Simulation summary

perovskite MgGeO3 [Pnma] / HSE06@PBE / theoretical smallest valence-to-conduction band gap at the same k-point: 4.824 eV; vs observed: MgGeO3 (Pbca): optical gap = 5.68 eV (polycrystal, 295 K, diffuse reflectance)
scheelite-type thorium germanate, (001) facet, film thickness 5.7 Å / LDA / theoretical smallest valence-to-conduction band gap at the same k-point: 3.674 eV
MgCdSTe [R3m], (11-20) surface, 6.5 Å film / r2SCAN / theoretical smallest valence-to-conduction band gap at the same k-point: 2.397 eV
Ga4Te2SeS [No. 6] / PBE / theoretical smallest valence-to-conduction band gap at the same k-point: 0.604 eV
WAsBr [No. 186] / rev-vdW-DF2 / theoretical smallest valence-to-conduction band gap at the same k-point: 0.972 eV
W2S3Se [Cm] / HSE06@PBE / theoretical smallest valence-to-conduction band gap at the same k-point: 1.979 eV
InGaY2N4 [No. 166], (11-20) facet, film thickness 5.0 Å / HSEsol / theoretical smallest valence-to-conduction band gap at the same k-point: 0.764 eV
AlN (aluminum nitride) [No. 216], (110) facet, film thickness 4.6 Å / HSE06 / theoretical smallest valence-to-conduction band gap at the same k-point: 3.400 eV; vs observed: AlN (F-43m): smallest direct gap = 5.93 eV (film, spectroscopic ellipsometry)
ordered ZnS0.6Se0.4 [No. 160] / RPBE / theoretical smallest valence-to-conduction band gap at the same k-point: 1.777 eV
ordered Hf0.5Zr0.5O2 [No. 4], (001) facet, film thickness 15.9 Å / HSE06@PBE / theoretical smallest valence-to-conduction band gap at the same k-point: 4.251 eV
orthorhombic palladium disulfide / r²SCAN+rVV10 (remark: doubtful: the gap is so narrow that the bands may be crossed or inverted) / theoretical smallest valence-to-conduction band gap at the same k-point: 0.975 eV
Al2CS [No. 160] / r2SCAN / theoretical smallest valence-to-conduction band gap at the same k-point: 2.164 eV